Calculated properties

HSE06 predicts that Ta2FeSe6 (No. 63) has a calculated direct gap Eg^dir of 1.66 eV.
r2SCAN gives U3O10H2 (No. 2) a crystal density of 6.72 g/cc, an E_hull (compound itself excluded from the hull) of -12 meV/atom and a crystal binding energy relative to isolated atoms of 6.10 eV/atom.
r2SCAN predicts that CeMo4O13 (Cmm2) (remark: the magnetic order is undecided) has a total magnetic moment per atom of 0.0 μB/atom.
r2SCAN+rVV10 predicts that Hg4O2BrF (No. 2) has a total magnetic moment per atom of 0.0 μB/atom.
r2SCAN+rVV10 gives Bi3O4Cl (No. 123) a volume per atom of 17 A^3/atom. Experiment gives Bi3O4Cl (C2/c) a volume of 18.66 Å³/atom (293 K, diffraction).
PBE predicts that InBr (Fm-3m) has a calculated direct gap Eg^dir of 1.38 eV. In experiments on InBr (Cmcm), the smallest direct gap is 2.33 eV (2 K, polarised reflection).
r2SCAN gives LuBa3S4Cl (No. 140) a crystal density of 4.74 g/cc, an E_hull (compound itself excluded from the hull) of 78 meV/atom and a crystal binding energy relative to isolated atoms of 5.06 eV/atom.
PBE gives NaOH (P212121) a bulk elastic modulus of 23 GPa.
PBE predicts that CrLa2BaS5 (No. 140) has a total magnetic moment per atom of 0.0 μB/atom.
r2SCAN gives Tc2PbBaO6 (No. 225) a formation energy per atom of -2.0 eV/atom.
r2SCAN+U gives Fe2Sr6O9 (No. 65) a calculated direct gap Eg^dir of 2.31 eV.
r2SCAN+U+rVV10 gives V2O3 (C2/c) a formation energy per atom of -2.5 eV/atom. As measured, V2O3 (R-3c) has a formation enthalpy of -1219 kJ/mol, or -2.527 eV/atom (298 K).
r2SCAN+U predicts that FeLi2O3 (No. 15) has an E_hull (compound itself excluded from the hull) of 8 meV/atom.
r2SCAN predicts that AuPtF6 (No. 15) has a crystal density of 7.42 g/cc, an E_hull (compound itself excluded from the hull) of 10 meV/atom and a crystal binding energy relative to isolated atoms of 3.10 eV/atom.
r2SCAN gives Ir2EuSi2 (No. 129) an elastic shear modulus of 61 GPa and a Young's modulus E of 164 GPa.
r2SCAN+U predicts that Cr2F5 (No. 12) has a maximum magnetic moment on an individual atom of 2.91 μB, a μ_0M_s of 0.00 T and a lowest energy among non-FM spin configurations, referenced to FM of -74 meV per magnetic atom. As measured, Cr2F5 (C2/c) has an ordered moment of 3.59 μB (for Cr, the larger of two sites', assigned to Cr²⁺, at 2 K, by neutron diffraction, on a powder).